Simulation summary

compound & space group & theory & theoretical band gap [eV] & observed \\
\hline
FrK$_{2}$Cu$_{3}$As$_{2}$ & R$\bar{3}$m & hybrid DFT (HSE06) & 1.82 & - \\
CuAuO$_{2}$ & I4$_{1}$22 & DFT (r2SCAN) & 0.00 & - \\
KSc(SeO3)2 & Pnma & hybrid DFT (HSE06) & 5.37 & optical gap 5.4 eV (298 K, UV-vis diffuse reflectance) \\
C$_{13}$H$_{22}$N$_{2}$O & P$\bar{1}$ & hybrid DFT (HSE06) & 6.06 & - \\